1. rock-salt AgCl (Fm-3m), +0.8% uniaxial strain along [111]: RS-DDH calculated min. direct gap 4.997 eV [measured: unstrained AgCl (Fm-3m): smallest direct gap 5.1 eV (roughly, at an unstated temperature, from the absorption edge)]